## λ-Ta2O5 (Pbam), temperature: 1200
PET-MAD corrected by r²SCAN, by classical dynamics at 300 K results
coefficient of linear thermal expansion (CLTE) at 300 K from MD simulations using a DFT-corrected machine-learning potential: 5.6 ppm/K

## tuite (tricalcium phosphate)
r²SCANh results
net magnetic moment μ: 0.00 μ_B/atom

## Zr3AlO (Pm-3m)
r²SCAN results
remark: the magnetic order is undecided
net magnetic moment μ: 0.15 μ_B/atom

## Ag3BiS3 (R-3, no. 148)
r²SCAN+D4 results
ΔE_f: -0.14 eV atom⁻¹

## MgHf4S5 (P63/mmc)
r²SCAN results
calculated band gap E_g: 0.00 eV

## AuMo2S4Br (Pmm2, no. 25)
r²SCAN+rVV10 results
V/N: 20.9 Å^3/atom

## antifluorite copper(I) telluride
r²SCAN+rVV10 results
V/N: 18.8 Å^3/atom

## O3-type potassium chromite
r²SCAN+U results
maximum on-site magnetic moment: 2.47 μB
saturation magnetic polarisation J_s: 0.00 T
magnetic energy difference ΔE = E_other − E_FM (lowest-energy other order): -3 meV per magnetic atom

## PtAuSn5Bi2 (R3m, no. 160)
r²SCAN results
calculated band gap E_g: 0.00 eV

## RbLaSe2 (R-3m, no. 166)
r²SCAN+rVV10 results
V/N: 33.6 Å^3/atom
experimental value: volume 33.60 Å³/atom (153 K, diffraction)

## (SClF2)(AsF6) (P21)
r²SCAN+D4 results
net magnetic moment μ: 0.00 μ_B/atom

## BaMgCdAs2 (I-4m2)
HSE06 results
calculated band gap E_g: 0.88 eV